{"formula": "TiTaNbC3", "sg": "P-3m1, trigonal", "case": "P-3m1 chemical order, 0% hetero-pairs", "xc": "optB88-vdW", "heat of formation [eV atom⁻¹]": -0.83}
{"formula": "Rb2AgMnF6", "sg": "Fm-3m, cubic", "case": "uniaxial ε_[111] = +1.6%, ε_⊥ = 0", "xc": "vdW-DF-cx", "calculated bandgap energy [eV]": 0.00}
{"formula": "half-Heusler hafnium nickel tin", "case": "-4.5% [111] uniaxial strain", "xc": "PET-MAD-S 1.6 (machine-learned potential)", "remark": "without LO-TO splitting", "maximum zone-center phonon frequency (no LO-TO splitting) [cm-1]": 264}
{"formula": "Mo4As3P", "sg": "C2, monoclinic", "xc": "PET-OMat-S (machine-learned potential)", "mean atomic volume [Å³/atom]": 15.9}
{"formula": "Mn3Ni3AsP2", "sg": "P-6", "xc": "DFT (PBE)", "remark": "not the ground state", "mean atomic volume [Å³/atom]": 11.9}
{"formula": "brookite (titania)", "xc": "vdW-DF-C09", "electron band mass [m₀]": 1.70, "experiment": "TiO2 (anatase, I41/amd): electron mass 1 m_e (single crystal)"}
{"formula": "Ru2Ir", "sg": "P-3m1, trigonal", "xc": "PW91", "calculated bandgap energy [eV]": 0.00}
{"formula": "o-hafnium dioxide", "sg": "Pca2_1, orthorhombic", "xc": "DFT (PBE)", "Hill-averaged shear modulus G_H [GPa]": 104.8, "isotropic Young's modulus in the Voigt–Reuss–Hill (VRH) scheme [GPa]": 266.9, "energy difference ΔE with respect to the P42/nmc phase [meV/atom]": -26.57, "Poisson's ratio (Voigt–Reuss–Hill average)": 0.274, "longitudinal sound velocity v_l (polycrystalline) [km/s]": 5.738, "experiment": "HfO2 (P21/c): shear modulus 109.2 GPa (powder, sonic resonance at room temperature); HfO2 (monoclinic, P21/c): Young's modulus 240 GPa (298 K); HfO2 (phase not stated): Poisson's ratio 0.25 (bulk value)"}
{"formula": "CaMg2Bi2", "sg": "P-3m1", "xc": "PET-OMat-S (machine-learned potential)", "elastic stiffness constant C44 [GPa]": 20.94, "Poisson's ratio (Voigt–Reuss–Hill average)": 0.254, "longitudinal sound velocity v_l (polycrystalline) [km/s]": 3.361, "polycrystalline transverse sound velocity [km/s]": 1.929, "θ_D^el [K]": 203.4}
{"formula": "Zn3GeO4", "sg": "R3m, rhombohedral", "case": "+1% equibiaxial strain in (0001)", "xc": "hybrid DFT (HSE06)", "calculated lowest direct band-gap energy E_dir [eV]": 2.060}
{"formula": "AlInP2", "sg": "P4/mmm, tetragonal", "xc": "rVV10", "remark": "doubtful", "mean carrier speed at the Fermi energy [10⁵ m/s]": 5.440}
{"formula": "Ga2AlAs3", "sg": "P3m1", "case": "-2.25% biaxial strain in the (0001) plane, other dimensions held", "xc": "rSCAN", "directional harmonic mean hole mass ⟨1/m_h*⟩⁻¹ [m₀]": 0.188}
{"formula": "MgSnO3 (magnesium metastannate)", "sg": "R32, rhombohedral", "xc": "MACE-MPA-0+D3(BJ) (machine-learned potential)", "mean atomic volume [Å³/atom]": 11.4}
{"formula": "Mg2TiGeO6", "sg": "R3, rhombohedral", "case": "-1.6% equibiaxial strain in (10-10)", "xc": "PBE+U", "electron band mass [m₀]": 1.41}
{"formula": "PbGe3", "sg": "Cmcm, orthorhombic", "xc": "DFT-LDA", "minimum optical phonon frequency ω_min at the Γ point (imaginary modes negative) [cm-1]": 27.73}
{"formula": "Sb2AlP2As", "sg": "P3m1", "xc": "GW (G0W0 from PBE)", "calculated bandgap energy [eV]": 0.85}
{"formula": "HfTe2 (hafnium ditelluride)", "sg": "P-3m1, trigonal", "xc": "LDA (VWN)+SOC", "density of states N(E) averaged over approximately E_F ± 0.2 eV [states/eV per atom]": 0.319, "mean carrier speed at the Fermi energy [10⁵ m/s]": 5.074}
{"formula": "Ba2FeTaO6 (barium iron tantalate)", "sg": "P4/mmm, tetragonal", "xc": "DFT (PBE)", "remark": "doubtful: the average over energy may be far from the value at the Fermi level itself, and can even change the other way", "density of states N(E) averaged over approximately E_F ± 0.2 eV [states/eV per atom]": 0.233, "spin polarization near the Fermi level [%]": -57.90}
{"formula": "TaSi3C2Ge2", "sg": "P3m1, trigonal", "xc": "DFT (r2SCAN)", "heat of formation [eV atom⁻¹]": 0.23}
{"formula": "portlandite (CaH2O2)", "case": "+0.75% equibiaxial strain in (0001)", "xc": "PBE+D3(BJ)", "static dielectric constant κ": 9.7}
{"formula": "MgNi3O4", "sg": "R-3m", "xc": "WC", "largest local magnetic moment (spin contribution) [Bohr magnetons]": 1.288}
{"formula": "Ga5P2As3", "sg": "R3m, rhombohedral", "xc": "DFT (PBEsol)", "mean atomic volume [Å³/atom]": 21.6}
{"formula": "NbTi3O8", "sg": "Immm, orthorhombic", "case": "-0.5% equibiaxial strain in (001)", "xc": "DFT (PBEsol)", "maximum first-shell bond length around titanium [Å]": 1.992, "out-of-plane strain ε_⊥ for the (001) orientation [%]": 0.209}
{"formula": "Heusler VCo2Si", "xc": "PET-OMat-S (machine-learned potential)", "mean atomic volume [Å³/atom]": 11.4}